First-principles data

wurtzite aluminium nitride (P63mc), (10-10)-plane biaxial strain: -1.6%
functional: GGA-PBE
theoretical band gap: 4.12 eV
lab value: unstrained AlN (hexagonal, P63mc): band gap = 5.9 eV (293 K)

Sr2TiSnO6 (P4/mmm)
functional: GW (G0W0 from PBE)
theoretical band gap: 4.64 eV

LiNi4Au2Cd (Pmmm)
functional: GGA-PBE
theoretical band gap: 0.00 eV

rutile iron difluoride (P42/mnm), under uniaxial strain of +0.5% in the [001] direction
functional: r2SCAN0
theoretical band gap: 4.68 eV

chalcopyrite silver aluminium diselenide, at 6 GPa
functional: HSE06@PBE
theoretical band gap: 2.41 eV
lab value: AgAlSe2 (I-42d) at ambient pressure: band gap = 2.55 eV

cubic strontium titanium trioxide (Pm-3m), under uniaxial strain of +1.5% in the [111] direction
functional: SCAN
theoretical band gap: 2.36 eV
lab value: unstrained SrTiO3 (perovskite, Pm-3m): band gap = 3.3 eV

ordered In0.5Al0.5As0.5Sb0.5 (Pmm2)
functional: HSE06@PBE
theoretical band gap: 0.76 eV

Ir3Co7 (P3m1), at 2.5 GPa
functional: rev-vdW-DF2
theoretical band gap: 0.00 eV

Re3S4Cl (P-1), -1.5% biaxial strain in the (001) plane
functional: LDA
theoretical band gap: 1.06 eV

InGaAlN3 (P3m1), (0001)-plane biaxial strain: -0.75%
functional: HSE06@PBE
theoretical band gap: 1.80 eV

ordered Sn0.25Ge0.75S0.25Se0.75 (Pm), uniaxial ε_[001] = +3%, ε_⊥ = 0
functional: HSE06@PBE
theoretical band gap: 0.98 eV

PbSnS2 (Cm), biaxially strained by -4.5% in the (010) plane, cell otherwise fixed
functional: GGA-PBEsol
theoretical band gap: 0.00 eV
lab value: unstrained PbSnS2 (Pnma): optical gap = 1.05 eV